Computed values

compound; symmetry; system; theory; remark; result; lab value
La4O; Pm-3m; -; optB88-vdW; -; volume 27.9 Å³/atom; -
rhombohedral ordered Sc₀.₅In₀.₅N; R3̄m; -; optB86b-vdW; -; hole mass (harmonic mean over directions) 0.417 m_e; -
orthorhombic Sn₂PbSiO₈; Imm2; -; HSE06; -; mean electron mass 0.22 m_e; -
monoclinic ordered Sn₀.₂₅Ge₀.₇₅; Cm; -; PET-OMat-S (machine-learned potential); -; volume 26.9 Å³/atom; -
TlSiP; R3m; on the lattice of AlSiP; PBEsol; -; density of states within about 0.2 eV of the Fermi level 0.070 states/eV per atom; -
ZrPtSn; F-43m; -; MS2; -; volume 21.2 Å³/atom; -
Mg2Hg2ZnS5; Cm; -; PET-OMat-S (machine-learned potential); -; volume 23.9 Å³/atom; -
trigonal SnSe (tin selenide); P3m1; +2.4% biaxial strain in the (0001) plane; HSE06; -; theoretical smallest direct gap 1.105 eV; unstrained SnSe (orthorhombic (GeS-type, Pnma)): smallest direct gap 1.07 eV (single crystal, 20 K, photoreflectance)
Sr2Sc2O5; C2/m; -; r²SCAN; -; mean electron mass 0.91 m_e; -
rhombohedral ordered Mg₀.₄Zn₀.₆S₀.₄Se₀.₆; R3m; -; PET-OMAD-S (machine-learned potential); without LO-TO splitting; top optical phonon 371 cm-1; -
tetragonal ordered Hg₀.₅Zn₀.₅Te; P4̄m2; -3% biaxial strain in the (001) plane; r²SCAN; -; "mean lattice thermal conductivity at 300 K 1.761 W/(m K); lattice thermal conductivity across the c axis at 300 K 1.938 W/(m K); lattice thermal conductivity along the c axis at 300 K 1.406 W/(m K); mean lattice thermal conductivity at 300 K with a single isotope of each element 1.776 W/(m K)"; -
orthorhombic BaScAgS₂Se; Cmcm; at 1 GPa; r2SCAN+D3(BJ)-ATM+SOC; -; volume 23.2 Å³/atom; -
tetragonal Sc₂ZrInO (scandium zirconium indium oxide); P4/mmm; -; PBEsol; -; volume 17.2 Å³/atom; -
tetragonal HfS (hafnium sulfide); I4₁md; -3% biaxial strain in the (001) plane; BEEF-vdW; -; "energy relative to the unstrained cell 31.70 meV/atom; mean in-plane stress, positive in tension -10.05 GPa"; -
Ca3N2; P-3m1; -; r²SCAN; -; volume 17.1 Å³/atom; -
TaCu3; Fm-3m; -; EAM (force field); -; "elastic constant C11 242.4 GPa; elastic constant C12 20.66 GPa; elastic constant C13 101.3 GPa; elastic constant C33 110.4 GPa; elastic constant C44 43.03 GPa"; -
trigonal Ti₅VAl₂C₄ (titanium vanadium aluminum carbide); P3̄m1; -; HSE06; -; density of states within about 0.4 eV of the Fermi level 0.226 states/eV per atom; -
trigonal BaP₂O₆; P3̄1m; -; LDA; doubtful; hole mass (harmonic mean over directions) 8.266 m_e; -
tetragonal Zr-Cd-Ga compound Zr₄CdGa; I422; -2% uniaxial strain along [110]; PBEsol; -; lowest optical phonon at the zone centre (negative if imaginary) 81.34 cm⁻¹; -
tetragonal Al-La-Y compound AlLa₂Y; I4̄m2; -; PBEsol; -; energy of formation -0.15 eV/atom; -
In4AlP4As; Imm2; -; SevenNet-l3i5 (machine-learned potential); without LO-TO splitting; top optical phonon 379 cm-1; -
tetragonal Ba₂ScTaO₆ (barium scandium tantalum oxide); P4/mmm; -; ωB97X; -; theoretical band gap 9.51 eV; Ba2ScTaO6 (Fm-3m): band gap 4.66 eV (powder, diffuse reflectance)
Au4SiP; R-3m; -; HSE06; -; bulk modulus 120 GPa; -
tetragonal Y₄Ge₂N; I4/mmm; -; r²SCAN; -; energy of formation -1.17 eV/atom; -